{"formula": "B2NP", "sg": "P-4m2", "xc": "MACE-MPA-0 (machine-learned potential)", "remark": "doubtful: it relaxed to a cell whose proportions differ from the given one's by over 8%", "GH [GPa]": 89.40, "Young's modulus (Voigt–Reuss–Hill average) [GPa]": 227.5, "elastic stiffness c11 [GPa]": 241.7, "elastic stiffness c12 [GPa]": 58.39, "elastic stiffness c13 [GPa]": 177.4, "elastic stiffness c33 [GPa]": 376.3}
{"formula": "Hf2TiC3", "sg": "Immm", "xc": "PET-OMAD-S (machine-learned potential)", "GH [GPa]": 160.1, "Young's modulus (Voigt–Reuss–Hill average) [GPa]": 389.9, "isotropic Poisson ratio (VRH)": 0.218, "longitudinal acoustic velocity (polycrystalline average) [km s⁻¹]": 6.473, "polycrystalline transverse sound velocity [km s⁻¹]": 3.887, "Debye temperature ΘD from the average sound velocity [K]": 566.8}
{"formula": "In6P5N", "sg": "P31m", "xc": "GFN1-xTB (tight binding)", "GH [GPa]": 24.90, "Young's modulus (Voigt–Reuss–Hill average) [GPa]": 66.42, "elastic stiffness c11 [GPa]": 101.9, "elastic stiffness c12 [GPa]": 51.62, "elastic stiffness c13 [GPa]": 42.56, "elastic stiffness c33 [GPa]": 123.4}
{"formula": "HfZr2NbN4", "sg": "R3m", "xc": "MACE-MPA-0 (machine-learned potential)", "GH [GPa]": 115.8, "Young's modulus (Voigt–Reuss–Hill average) [GPa]": 303.9, "elastic stiffness c11 [GPa]": 413.9, "elastic stiffness c12 [GPa]": 180.3, "elastic stiffness c13 [GPa]": 211.4, "elastic stiffness c33 [GPa]": 392.0}
{"formula": "GeSn2N4", "sg": "R3m", "xc": "PBEsol", "GH [GPa]": 109.5, "Young's modulus (Voigt–Reuss–Hill average) [GPa]": 274.9, "elastic stiffness c11 [GPa]": 355.3, "elastic stiffness c12 [GPa]": 112.3, "elastic stiffness c13 [GPa]": 91.74}
{"formula": "wurtzite InSb", "case": "relaxed from Cmc2_1", "experiment": "InSb (F-43m): shear modulus 23 GPa (isotropic average); InSb (zincblende, F-43m): Young's modulus 61.9 GPa (isotropic polycrystal average)", "xc": "PBE+D4", "remark": "doubtful", "GH [GPa]": 18.03, "Young's modulus (Voigt–Reuss–Hill average) [GPa]": 47.32, "elastic stiffness c11 [GPa]": 67.32, "elastic stiffness c12 [GPa]": 34.42, "elastic stiffness c13 [GPa]": 22.48, "elastic stiffness c33 [GPa]": 84.71}
{"formula": "ScTaO4", "sg": "I-4m2", "xc": "MACE-MPA-0 (machine-learned potential)", "GH [GPa]": 55.53, "Young's modulus (Voigt–Reuss–Hill average) [GPa]": 149.8, "elastic stiffness c11 [GPa]": 337.2, "elastic stiffness c12 [GPa]": 104.0, "elastic stiffness c13 [GPa]": 116.4, "elastic stiffness c33 [GPa]": 189.5}
{"formula": "SrPbZr2O6", "sg": "Pmm2", "xc": "MACE-MPA-0 (machine-learned potential)", "GH [GPa]": 50.79, "Young's modulus (Voigt–Reuss–Hill average) [GPa]": 134.5, "isotropic Poisson ratio (VRH)": 0.324, "longitudinal acoustic velocity (polycrystalline average) [km s⁻¹]": 5.554, "polycrystalline transverse sound velocity [km s⁻¹]": 2.835, "Debye temperature ΘD from the average sound velocity [K]": 382.9}
{"formula": "W4Mo3", "sg": "Fmm2", "xc": "PET-OMAD-S (machine-learned potential)", "GH [GPa]": 108.4, "Young's modulus (Voigt–Reuss–Hill average) [GPa]": 288.0}
{"formula": "Cu2ZnTiS4", "sg": "I-42m", "xc": "PET-MAD-S 1.6 (machine-learned potential)", "GH [GPa]": 21.04, "Young's modulus (Voigt–Reuss–Hill average) [GPa]": 58.18, "elastic stiffness c11 [GPa]": 100.0, "elastic stiffness c12 [GPa]": 78.59, "elastic stiffness c13 [GPa]": 71.76, "elastic stiffness c33 [GPa]": 98.20}
{"formula": "2H-GaAs", "experiment": "GaAs (F-43m): Young's modulus 117 GPa, microindentation hardness 721 kgf/mm²; GaAs (phase not stated): shear modulus 46.6 GPa (isotropic average); GaAs (sphalerite, F-43m): Poisson's ratio 0.29", "xc": "LDA", "GH [GPa]": 45.23, "Young's modulus (Voigt–Reuss–Hill average) [GPa]": 112.8, "energy relative to zinc blende [meV/atom]": 11.88, "isotropic Poisson ratio (VRH)": 0.247, "HV (empirical estimate) [GPa]": 6.830}
{"formula": "MoMnB8", "sg": "P2/m", "xc": "SevenNet-l3i5 (machine-learned potential)", "GH [GPa]": 121.7, "Young's modulus (Voigt–Reuss–Hill average) [GPa]": 310.2}
{"formula": "Al3PAsSb", "sg": "Imm2", "xc": "r2SCAN", "GH [GPa]": 41.88, "Young's modulus (Voigt–Reuss–Hill average) [GPa]": 105.3, "isotropic Poisson ratio (VRH)": 0.257, "HV (empirical estimate) [GPa]": 6.324, "longitudinal acoustic velocity (polycrystalline average) [km s⁻¹]": 6.009}
{"formula": "Ta2MoOs", "sg": "Fm-3m", "xc": "PET-OMat-S (machine-learned potential)", "GH [GPa]": 123.8, "Young's modulus (Voigt–Reuss–Hill average) [GPa]": 320.1, "elastic stiffness c11 [GPa]": 467.2, "elastic stiffness c12 [GPa]": 152.2, "elastic stiffness c44 [GPa]": 105.4, "isotropic Poisson ratio (VRH)": 0.293}
{"formula": "PdPtSbAs", "sg": "P3m1", "xc": "PET-MAD-S 1.6 (machine-learned potential)", "GH [GPa]": 23.37, "Young's modulus (Voigt–Reuss–Hill average) [GPa]": 65.48, "elastic stiffness c11 [GPa]": 151.4, "elastic stiffness c12 [GPa]": 89.81, "elastic stiffness c13 [GPa]": 86.45, "elastic stiffness c33 [GPa]": 162.4}
{"formula": "WO3", "sg": "Pm-3m", "xc": "PBEsol", "GH [GPa]": 131.8, "Young's modulus (Voigt–Reuss–Hill average) [GPa]": 335.8, "energy difference ΔE with respect to the P21/c phase [meV/atom]": 28.69, "isotropic Poisson ratio (VRH)": 0.274, "longitudinal acoustic velocity (polycrystalline average) [km s⁻¹]": 7.764}
{"formula": "Mg3CoF8", "sg": "Cmmm", "xc": "MACE-MPA-0 (machine-learned potential)", "GH [GPa]": 46.44, "Young's modulus (Voigt–Reuss–Hill average) [GPa]": 118.8}
{"formula": "RbPb2AsBr2", "sg": "P-6m2", "xc": "r2SCAN", "GH [GPa]": 13.23, "Young's modulus (Voigt–Reuss–Hill average) [GPa]": 34.53, "elastic stiffness c11 [GPa]": 40.64, "elastic stiffness c12 [GPa]": 23.17, "elastic stiffness c13 [GPa]": 20.42}
{"formula": "wurtzite InN", "sg": "P63mc", "experiment": "C12 104 GPa (298 K); InN (P63mc): C11 225 GPa (film, grazing-incidence inelastic x-ray scattering), C13 108 GPa (film, grazing-incidence inelastic x-ray scattering), C33 265 GPa (film, grazing-incidence inelastic x-ray scattering)", "xc": "MACE-MPA-0 (machine-learned potential)", "GH [GPa]": 52.08, "Young's modulus (Voigt–Reuss–Hill average) [GPa]": 135.4, "elastic stiffness c11 [GPa]": 189.4, "elastic stiffness c12 [GPa]": 87.86, "elastic stiffness c13 [GPa]": 69.49, "elastic stiffness c33 [GPa]": 183.3}
{"formula": "CdZn2O3", "sg": "P63mc", "xc": "PBEsol", "GH [GPa]": 28.60, "Young's modulus (Voigt–Reuss–Hill average) [GPa]": 79.73, "elastic stiffness c11 [GPa]": 160.4, "elastic stiffness c12 [GPa]": 100.2, "elastic stiffness c13 [GPa]": 101.5, "elastic stiffness c33 [GPa]": 210.6}
{"formula": "B20 CoGe", "sg": "P213", "xc": "PBEsol", "GH [GPa]": 88.13, "Young's modulus (Voigt–Reuss–Hill average) [GPa]": 228.6, "elastic stiffness c11 [GPa]": 290.2, "elastic stiffness c12 [GPa]": 136.6, "elastic stiffness c44 [GPa]": 96.62}
{"formula": "Nb3V3Fe2", "sg": "R3m", "xc": "PET-OMat-S (machine-learned potential)", "GH [GPa]": 60.83, "Young's modulus (Voigt–Reuss–Hill average) [GPa]": 164.5, "elastic stiffness c11 [GPa]": 261.3, "elastic stiffness c12 [GPa]": 140.2, "elastic stiffness c13 [GPa]": 155.3, "elastic stiffness c33 [GPa]": 247.2}
{"formula": "HfSSe", "sg": "P3m1", "xc": "PBE+D3(BJ)", "GH [GPa]": 27.35, "Young's modulus (Voigt–Reuss–Hill average) [GPa]": 66.24, "elastic stiffness c11 [GPa]": 132.3, "elastic stiffness c12 [GPa]": 25.56, "elastic stiffness c13 [GPa]": 8.65}
{"formula": "Mg2CdSbCl3", "sg": "P4/mmm", "xc": "PBE", "GH [GPa]": 23.10, "Young's modulus (Voigt–Reuss–Hill average) [GPa]": 58.76, "elastic stiffness c11 [GPa]": 76.97, "elastic stiffness c12 [GPa]": 19.29, "elastic stiffness c13 [GPa]": 25.70, "elastic stiffness c33 [GPa]": 94.37}